At the GGA-PBEsol level, wurtzite AlAs (+2% uniaxial strain along [0001], other dimensions held) (remark: without LO-TO splitting) shows a highest phonon wavenumber at q = 0 (without LO–TO splitting) of 346 cm-1. Measurements on unstrained AlAs (zinc blende, F-43m) find a highest zone-centre phonon of 363 cm⁻¹ (Raman).
At the HSE06+D3(BJ) level, C<sub>6</sub>H<sub>3</sub>F<sub>5</sub>O<sub>3</sub>Se (P-1) (remark: without LO-TO splitting) shows a highest phonon wavenumber at q = 0 (without LO–TO splitting) of 3462 cm-1.
At the EAM (force field) level, Ag<sub>2</sub>Cu<sub>5</sub> (C2/c) (remark: without LO-TO splitting) shows a highest phonon wavenumber at q = 0 (without LO–TO splitting) of 223 cm-1.
According to HSE06+D3, CS<sub>2</sub> (P4<sub>2</sub>/mnm) (at 4 GPa) (remark: without LO-TO splitting) has a highest phonon wavenumber at q = 0 (without LO–TO splitting) of 1553 cm-1. Experimentally, CS2 (Cmce) at ambient pressure has a highest zone-centre phonon of 1530 cm⁻¹ (ATR infrared).
According to MACE-MPA-0 (machine-learned potential), TaNbSe<sub>5</sub> (C2/m) (remark: without LO-TO splitting) has a highest phonon wavenumber at q = 0 (without LO–TO splitting) of 239 cm-1.
At the PET-OMat-S (machine-learned potential) level, BeNi<sub>2</sub>Si (P4/mmm) (remark: without LO-TO splitting) shows a highest phonon wavenumber at q = 0 (without LO–TO splitting) of 425 cm-1.
At the Stillinger-Weber (force field) level, Cd<sub>2</sub>ZnS<sub>2</sub>Te (P3m1) (remark: without LO-TO splitting) shows a highest phonon wavenumber at q = 0 (without LO–TO splitting) of 407 cm-1.
At the HSE level, Hf2BAs (Cmcm) (remark: without LO-TO splitting) shows a highest phonon wavenumber at q = 0 (without LO–TO splitting) of 497 cm-1.
At the MACE-MPA-0 (machine-learned potential) level, RuAl<sub>5</sub> (P-3m1) (remark: without LO-TO splitting) shows a highest phonon wavenumber at q = 0 (without LO–TO splitting) of 253 cm-1.
According to PET-MAD-S 1.6+D3(BJ) (machine-learned potential), ordered Cs<sub>0.4</sub>Na<sub>0.6</sub>Br (C2/m) (remark: without LO-TO splitting) has a highest phonon wavenumber at q = 0 (without LO–TO splitting) of 183 cm-1.
According to GGA-PBEsol, ScYSe<sub>3</sub> (P2<sub>1</sub>/m) (remark: without LO-TO splitting) has a highest phonon wavenumber at q = 0 (without LO–TO splitting) of 290 cm-1.
At the MACE-MPA-0 (machine-learned potential) level, TiCuPt<sub>3</sub>Al (Amm2) (remark: without LO-TO splitting) shows a highest phonon wavenumber at q = 0 (without LO–TO splitting) of 296 cm-1.
According to SevenNet-l3i5 (machine-learned potential), Mg<sub>6</sub>TiSe<sub>8</sub> (Fm-3m) (remark: without LO-TO splitting) has a highest phonon wavenumber at q = 0 (without LO–TO splitting) of 292 cm-1.
At the GGA-PBEsol level, Sc<sub>3</sub>Mn<sub>2</sub>Ag (P4/mmm) (remark: without LO-TO splitting) shows a highest phonon wavenumber at q = 0 (without LO–TO splitting) of 244 cm-1.
According to PET-MAD-S 1.6 (machine-learned potential), Sn<sub>2</sub>Hg<sub>2</sub>S<sub>3</sub>Te (R3m) (remark: without LO-TO splitting) has a highest phonon wavenumber at q = 0 (without LO–TO splitting) of 264 cm-1.
According to PET-OMAD-S+D3(BJ) (machine-learned potential), AgSbS16F6 (C2/c) (at 2 GPa) (remark: without LO-TO splitting) has a highest phonon wavenumber at q = 0 (without LO–TO splitting) of 624 cm-1.
At the r²SCAN level, UIrGa<sub>5</sub> (P4/mmm) (+1.5% uniaxial strain along [100]) (remark: without LO-TO splitting) shows a highest phonon wavenumber at q = 0 (without LO–TO splitting) of 246 cm-1.
According to GGA-PBEsol, tetragonal GeS<sub>2</sub> (I-42d) (remark: without LO-TO splitting) has a highest phonon wavenumber at q = 0 (without LO–TO splitting) of 396 cm-1.
According to PET-OMat-S (machine-learned potential), Y<sub>2</sub>ZrCu<sub>6</sub> (P6/mmm) (remark: without LO-TO splitting) has a highest phonon wavenumber at q = 0 (without LO–TO splitting) of 239 cm-1.
According to r²SCAN, UNi5 (F-43m) (+1% biaxial strain in the (001) plane) (remark: without LO-TO splitting) has a highest phonon wavenumber at q = 0 (without LO–TO splitting) of 400 cm-1.
According to SevenNet-0 (machine-learned potential), TlCu<sub>2</sub>BiCl<sub>6</sub> (R-3) (remark: without LO-TO splitting) has a highest phonon wavenumber at q = 0 (without LO–TO splitting) of 262 cm-1.
At the PET-OMAD-S (machine-learned potential) level, RbVP<sub>2</sub>O<sub>8</sub> (C2/m) (remark: without LO-TO splitting) shows a highest phonon wavenumber at q = 0 (without LO–TO splitting) of 1203 cm-1.
At the PET-OMAD-S (machine-learned potential) level, Ti<sub>6</sub>InGaN<sub>2</sub> (P4/mmm) (remark: without LO-TO splitting) shows a highest phonon wavenumber at q = 0 (without LO–TO splitting) of 647 cm-1.
According to PET-MAD-S 1.6 (machine-learned potential), Rb<sub>2</sub>GeBr<sub>4</sub> (I4/mmm) (remark: without LO-TO splitting) has a highest phonon wavenumber at q = 0 (without LO–TO splitting) of 125 cm-1.